DFT results

Li3TaS4 [I-42m] | r2SCAN | modulus of rigidity (G): 13.2 GPa | Young's modulus of elasticity: 34.7 GPa
NbC (niobium carbide) [P63/mmc, #194] | r2SCAN, from the optical spectrum | intraband plasma energy ħω_p: 4.81 eV
CsSn2Br5 [I4/mcm] | an independent-particle absorption spectrum (r2SCAN+rVV10, shifted to HSE06's gap) | birefringence at 589 nm: 0.134 | 589 nm refractive index: 2.30 | calculated optical absorption edge minus bandgap: 0.21 eV
Bi2HfWO8 [C2, #5] | r2SCAN | V/N: 19.2 Å³/atom
Cd6Ga7Nb3O24 [R-3c] | HSE06 | calculated smallest direct gap: 3.56 eV
CaLaIrI [P-3m1, #164] | r2SCAN+rVV10 | V/N: 29.9 Å³/atom
YAs2P3 [P21/m, #11] | r2SCAN | V/N: 21.7 Å³/atom
KCuBeSiSe4 [Ama2, #40] | r2SCAN+rVV10 | calculated band-gap energy: 1.54 eV
Li2PdPt [P-6m2, #187] | r2SCAN | spectral bandwidth of optical hyperbolicity: 1.50 eV | chroma in the L*a*b* color space: 3 | yellowness (b*): 3 | lowest plasma energy E_p over electric-field directions: 3.15 eV | flat-surface solar absorptance: 38 % | optical reflectance for 633 nm light: 58 %
Ga3P3Se2S10 [P1, #1] | r2SCAN+rVV10 | average electron effective mass: 0.91 m_e
MgAgAs-type DyPdSb, temperature: 300 | Boltzmann equation in r2SCAN | orientationally averaged κ_lat at 300 K from r2SCAN: 6.89 W/mK | smallest principal value of the lattice thermal conductivity tensor at 300 K from the Boltzmann transport equation with r²SCAN: 6.89 W/mK | max-to-min anisotropy ratio of the phonon thermal conductivity at 300 K from r²SCAN BTE calculations: 1.00 | r2SCAN Boltzmann-equation mean phonon linewidth relative to frequency at 300 K: 0.8 % | Wigner coherence term as a fraction of the total lattice thermal conductivity at 300 K (r2SCAN, Boltzmann transport): 1 %
Tl3Sb [I4/mmm] | r2SCAN | net magnetic moment μ: 0.00 μB/atom
BaPd2P2 [P4/mmm, #123] | PBEsol | resistivity ρ at 300 K: 22.4 μΩ cm
LiGeBr3 [P1, #1] | r2SCAN+rVV10 | formation energy per atom: -1.01 eV per atom
Sn6TaOF15 [Cc, #9] | r2SCAN+rVV10 | mass per unit volume: 5.26 g cm⁻³ | energy above the lowest-energy combination of other phases: 5 meV atom⁻¹ | E_coh: 4.62 eV per atom
KRu2B2 [I4/mmm, #139] | r2SCAN (remark: the magnetic order is undecided) | net magnetic moment μ: 0.10 μB/atom
NaScS2 [P63/mmc], temperature: 300, bands: hse06, carriers: holes, doping: 19 | derived from HSE06 and from r2SCAN's bands fitted to HSE06's (with spin-orbit coupling) | calculated electronic band gap E_g with SOC included: 2.67 eV
BaS2 (barium disulfide) [C2/c, #15] | r2SCAN+rVV10 | pressure coefficient of the mean refractive index: 28.11 10⁻³ per GPa | maximum stress-optic coefficient: 40 per TPa | highest AO figure of merit for longitudinal acoustic waves: 76.81 10⁻¹⁵ s³/kg | largest Brillouin scattering figure of merit n⁷p²/ρv: 2119.7 10⁻⁹ m² s/kg
V5P3 [P63/mcm, #193] | PBEsol, Reuss's bound at 300 K | Reuss-averaged bulk modulus at 300 K (PBEsol): 209.9 GPa
Sr2AlSbO6 [P4/mmm, #123] | HSE06 | net magnetic moment μ: 0.00 μB/atom
PdAuSb2 [P-3m1, #164] | anisotropic Eliashberg theory in PBEsol | superconducting critical temperature T_c (anisotropic Migdal–Eliashberg): 0.9 K
NaCoGe [P4/nmm, #129], no spin | r2SCAN | calculated band-gap energy: 0.00 eV
Rh2IrPt4Cu2 [I4mm, #107] | PBEsol (remark: the magnetic order is undecided) | net magnetic moment μ: 0.00 μB/atom
2H-tantalum ditelluride [P63/mmc, #194] | r2SCAN+rVV10 | largest site-resolved magnetic moment: 0.45 μ_B | magnetisation μ_0M: 0.00 T | absolute spin polarisation at the Fermi level: 0.0 % | FM stabilisation energy against the most favourable competing order: -12 meV per magnetic atom
CsHg2Bi2 [I4/mmm, #139] | r2SCAN | formation energy per atom: -0.22 eV per atom
ScPtCu4 [F-43m] | r2SCAN | mass per unit volume: 10.27 g cm⁻³ | energy above the lowest-energy combination of other phases: 20 meV atom⁻¹ | E_coh: 4.63 eV per atom | N(E_F): 0.76 per eV per atom
SiCH2Br2 [Ima2, #46] | HSE06 | calculated smallest direct gap: 5.63 eV
Cs2GaSbCl6 [Fm-3m, #225] | r2SCAN+rVV10 | mass per unit volume: 3.53 g cm⁻³ | energy above the lowest-energy combination of other phases: 149 meV atom⁻¹ | E_coh: 3.12 eV per atom
LiMgPtCu [F-43m, #216] | r2SCAN | V/N: 14.0 Å³/atom
MnBi (manganese bismuth) [P63/mmc, #194] | PBE | formation energy per atom: 0.23 eV per atom [expt.: formation enthalpy -19.7 kJ/mol]
Nb5Se4 [I4/m] | r2SCAN, from the optical spectrum | intraband plasma energy ħω_p: 3.10 eV
BaIr2Al9 [P6/mmm] | r2SCAN | net magnetic moment μ: 0.00 μB/atom